DFT results

According to PET-OMat-S (machine-learned potential), GaAlN₂ [#156] has a bulk modulus of 180 GPa. According to PET-OMat-S (machine-learned potential), BaCaCd₄Sb₄ [#10] has a bulk modulus of 36 GPa. At the PBEsol level, C40 tantalum disilicide shows a bulk modulus of 197 GPa. As measured, it has a bulk modulus of 192.5 GPa (295 K, resonant ultrasound spectroscopy). At the PBEsol level, geikielite (magnesium titanium trioxide) (keeping the MgGeO₃ lattice) shows a bulk modulus of 207 GPa. As measured, MgTiO3 (R-3) has a bulk modulus of 161 GPa (single crystal, high-pressure single-crystal X-ray diffraction). At the PBE+D3(BJ) level, dzharkenite (iron diselenide) shows a bulk modulus of 137 GPa. When FeSe2 (marcasite type (ferroselite), Pnnm) is measured, the bulk modulus is 121.6 GPa (single crystal, 298 K, second-order Birch-Murnaghan fit to 46 GPa, X-ray diffraction under pressure). At the LDA level, HSe [P41212] shows a bulk modulus of 21 GPa. According to LDA, diamond (carbon) has a bulk modulus of 466 GPa. In experiments on it, the bulk modulus is 443 GPa (diamond, polycrystal, CVD diamond). According to PET-OMat-S (machine-learned potential), Ti₃MoSi₃Ge [#6] has a bulk modulus of 148 GPa.